First-principles data

With DFT (r2SCAN), we obtain for rhombohedral CdGa4Bi4Se (R3m) (at a pressure of 2 GPa) a lattice parameter a of 4.410 Å, a c lattice constant of 53.78 Å, a crystal density of 7.185 g cm⁻³, a mean distance to the closest neighbouring atom of 2.649 Å, a smallest first-neighbour distance of selenium of 2.438 Å and a distance from selenium to the furthest atom in its first coordination sphere of 2.701 Å.

Calculations on orthorhombic Y4Pt3Ga (Pmm2) ((001) biaxial strain, ε = -1%) with DFT (r2SCAN) yield a lattice parameter a of 3.778 Å, a length of lattice vector b of 4.370 Å, a c lattice constant of 10.80 Å, a crystal density of 9.409 g cm⁻³, a mean distance to the closest neighbouring atom of 2.870 Å and a smallest first-neighbour distance of gallium of 2.748 Å.

With DFT (r2SCAN), we obtain for cubic MnIn12 (Im-3) (at a pressure of 3 GPa) a lattice parameter a of 8.499 Å, a crystal density of 7.750 g cm⁻³, a mean distance to the closest neighbouring atom of 3.065 Å, a smallest first-neighbour distance of indium of 3.065 Å, a distance from indium to the furthest atom in its first coordination sphere of 3.250 Å and a relative volume variation of -5.883 %.

With DFT (r2SCAN), we obtain for monoclinic silver tantalate (C2/m) (at a pressure of 1.5 GPa) a lattice parameter a of 10.28 Å, a length of lattice vector b of 3.792 Å, a c lattice constant of 6.863 Å, a crystal density of 8.535 g cm⁻³, a mean distance to the closest neighbouring atom of 1.979 Å and a smallest first-neighbour distance of tantalum of 1.830 Å. In the lab, AgTaO3 (perovskite type) at ambient pressure shows a density of 9.244 g/cm³ (X-ray cell volume).

Calculations on triclinic C6H23N3NiO7S (P-1) with rVV10 yield a lattice parameter a of 7.195 Å, a length of lattice vector b of 8.357 Å, a c lattice constant of 12.12 Å, a crystal density of 1.693 g cm⁻³ and a mean distance to the closest neighbouring atom of 1.137 Å. When it is measured, a = 7.242, b = 8.454, c = 12.23 Å (single crystal, 293 K, single-crystal X-ray diffraction, on the paper's own axes).

With DFT (r2SCAN), we obtain for tetragonal SrRhIrGe2 (I-4m2) ((110) biaxial strain, ε = +0.5%) a lattice parameter a of 4.203 Å, a c lattice constant of 10.90 Å, a crystal density of 9.108 g cm⁻³, a mean distance to the closest neighbouring atom of 2.625 Å, a smallest first-neighbour distance of strontium of 3.298 Å and a distance from strontium to the furthest atom in its first coordination sphere of 3.441 Å.

Calculations on tetragonal Au5Zn3 (P4/mmm) ((001) biaxial strain, ε = +1.5%) with DFT (r2SCAN) yield a lattice parameter a of 3.286 Å, a c lattice constant of 12.06 Å, a crystal density of 15.05 g cm⁻³, a mean distance to the closest neighbouring atom of 2.710 Å, a smallest first-neighbour distance of gold of 2.685 Å and a distance from gold to the furthest atom in its first coordination sphere of 3.286 Å.

With hybrid DFT (HSE06), we obtain for rhombohedral potassium cyanide (R3m) a lattice parameter a of 5.438 Å, a c lattice constant of 7.053 Å, a crystal density of 1.796 g cm⁻³, a mean distance to the closest neighbouring atom of 1.729 Å, a smallest first-neighbour distance of potassium of 2.846 Å and a distance from potassium to the furthest atom in its first coordination sphere of 3.213 Å. In experiments on KCN (cubic, Fm-3m), the density is 1.52 g/cm³ (298 K).